First-principles data

PET-OMAD-S (machine-learned potential) predicts that Ru2CTe (Pmn21) (+1.6% biaxial strain in the (001) plane, other dimensions held) has an energy difference ΔE with respect to the unstrained lattice of 9.644 meV per atom and a mean biaxial stress (tension positive) of 6.103 GPa.

PBE+D3(BJ) gives trigonal MoReS$_3$Te (P3m1, trigonal) a magnetization M of 0.0 μB per atom.

r2SCAN predicts that Ru11Ir (Pmm2) has a volume of 14 Å³/atom.

SevenNet-l3i5 (machine-learned potential) gives rhombohedral gadolinium orthogallate (GdGaO$_3$) (R3c, rhombohedral) (remark: without LO-TO splitting) a maximum zone-center phonon frequency (no LO-TO splitting) of 644 cm^-1.

PBE+U predicts that monoclinic Eu$_2$Ga$_{11}$Sm (C2/m, monoclinic) has a volume of 21 Å³/atom.

MACE-MPA-0 (machine-learned potential) predicts that MnP-type nickel monosilicide (biaxial ε$_∥$ = +1.2%, (001) plane) has a volume of 12 Å³/atom. In the lab, unstrained NiSi (Pnma) shows a volume of 12.10 Å³/atom (diffraction).

PBEsol predicts that ScIn2GaO6 (R3) has an electron effective mass of 0.28 mₑ.

r2SCAN predicts that YScIn2N4 (Cm) (+2% biaxial strain in the (100) plane, other dimensions held) has a calculated bandgap of 1.4 eV.

PBEsol gives zinc-blende Sn$_{0.5}$Ge$_{0.5}$ a volume of 30 Å³/atom.

CHGNet 0.3.0 (machine-learned potential) gives CsCl-type YZn a volume of 23 Å³/atom. As measured, YZn (Pm-3m) has a volume of 22.90 Å³/atom (diffraction).

PET-OMat-S (machine-learned potential) predicts that RbLaS2 (R-3m) (-2% isotropic strain within the (0001) plane) has a lowest q = 0 optical phonon frequency ν$_{opt}$ (minus sign if imaginary) of 64.51 cm^-1.

PBE gives tetragonal titania (TiO$_2$) (P4$_2$/nmc, tetragonal) an electron effective mass of 0.72 mₑ. Measurements on TiO2 (anatase, I41/amd) find an electron mass of 1 m_e (single crystal).